With r²SCAN+U, we obtain for triclinic FeRh$_{15}$O$_{24}$ (P1, #1) a volume of 10 Å³/atom. Calculations on hexagonal LiMgB$_4$ (P6/mmm, #191) with DFT (r2SCAN) yield a volume of 9 Å³/atom. Calculations on orthorhombic SnNb$_3$O$_8$ (Pmmm, #47) with DFT (r2SCAN) yield a volume of 12 Å³/atom. With r²SCAN+rVV10, we obtain for Cs3BiTe3 (Pnma) a volume of 52 Å³/atom. Calculations on triclinic WMoO$_2$(OH)$_2$ (P$\bar{1}$, #2) with r²SCAN+U yield a volume of 11 Å³/atom. With DFT (r2SCAN), we obtain for orthorhombic KBiTi$_2$O$_6$ (Amm2, #38) a volume of 12 Å³/atom. With r²SCAN+U, we obtain for 2H-cuprous ferrite a volume of 11 Å³/atom. In experiments on it, the volume is 11.42 Å³/atom (diffraction). With DFT (r2SCAN), we obtain for orthorhombic Ta$_3$Bi$_{13}$H$_4$ (Pmma, #51) a volume of 26 Å³/atom. Calculations on tetragonal boron nitride (P4$_2$/mmc, #131) with DFT (r2SCAN) yield a volume of 11 Å³/atom. Measurements on BN (F-43m) find a volume of 5.91 Å³/atom (diffraction). Calculations on Tm2ZrO5 (C2/m) with r²SCAN0 yield a volume of 15 Å³/atom. With hybrid DFT (HSE06), we obtain for KBaBiUO7 (Imma) a volume of 17 Å³/atom. With r²SCAN+U, we obtain for Ag3CuO4 (C2/c) a volume of 12 Å³/atom. With DFT (r2SCAN), we obtain for monoclinic Cu$_{26}$OTe$_{20}$ (Pm, #6) a volume of 21 Å³/atom. Calculations on cubic ScIn$_6$S$_8$ (Fm$\bar{3}$m, #225) with DFT (r2SCAN) yield a volume of 23 Å³/atom. Calculations on rhombohedral Ca$_3$GeTe$_4$ (R$\bar{3}$m, #166) with DFT (r2SCAN) yield a volume of 31 Å³/atom. Calculations on rhombohedral InAlO$_2$ (R$\bar{3}$m, #166) with DFT (r2SCAN) yield a volume of 12 Å³/atom. With DFT (r2SCAN), we obtain for NaMgN (P4/nmm) a volume of 14 Å³/atom. Calculations on monoclinic Cu$_3$GeTa$_2$NbO$_{11}$ (C2/c, #15) with DFT (r2SCAN) yield a volume of 11 Å³/atom. Calculations on SrCa2Al2Ge2 (Immm) with DFT (r2SCAN) yield a volume of 26 Å³/atom. With DFT (r2SCAN), we obtain for orthorhombic Ho$_2$Ni$_3$Si$_5$ (Ibam, #72) a volume of 15 Å³/atom. With DFT (r2SCAN), we obtain for Li2PdH4 (I4/mmm) a volume of 9 Å³/atom. With r²SCAN+rVV10, we obtain for In3SbSe2 (Amm2) a volume of 35 Å³/atom. With r²SCAN+U, we obtain for rhombohedral BiCuO$_2$ (R$\bar{3}$m, #166) a volume of 17 Å³/atom. With r²SCAN+U, we obtain for rhombohedral NiPtO$_3$ (R3c, #161) a volume of 10 Å³/atom. With r²SCAN+U, we obtain for monoclinic Ca$_2$MgMoO$_6$ (P2$_1$/c, #14) a volume of 12 Å³/atom. With DFT (r2SCAN), we obtain for A15 W3Si (Pm-3n) a volume of 15 Å³/atom. With DFT (r2SCAN), we obtain for WC-type VN (P-6m2) a volume of 8 Å³/atom. As measured, VN (Fm-3m) has a volume of 8.77 Å³/atom (diffraction). Calculations on tetragonal LiGa$_3$ (P4$_2$/mnm, #136) with DFT (r2SCAN) yield a volume of 17 Å³/atom. With r²SCAN+rVV10, we obtain for monoclinic KCdInSe$_3$ (Cc, #9) a volume of 30 Å³/atom. Calculations on rhombohedral K4RuF6 (R-3c) with DFT (r2SCAN) yield a volume of 17 Å³/atom. Calculations on tetragonal WOsAl (I4mm, #107) with DFT (r2SCAN) yield a volume of 14 Å³/atom. With DFT (r2SCAN), we obtain for rhombohedral CaDy$_{14}$SnS$_{24}$ (R3, #146) a volume of 25 Å³/atom.